When MgWO4 (P2/c) is measured, the linear thermal expansion coefficient is 8.26 10⁻⁶/K (along b, 303 to 873 K, high-temperature powder XRD). We ran r2SCAN+U, quasi-harmonic to first order on wolframite-type magnesium wolframate in P2/c and found that its average linear thermal expansion coefficient at room temperature (r2SCAN+U) is 7.5 ×10⁻⁶ K⁻¹, its average linear CTE (300–1000 K, r2SCAN+U) is 9.1 ×10⁻⁶ K⁻¹, its average Grüneisen parameter at room temperature (r2SCAN+U) is 1.20 and its product of volumetric thermal expansion coefficient and isothermal bulk modulus at room temperature (r2SCAN+U) is 3.27 MPa/K.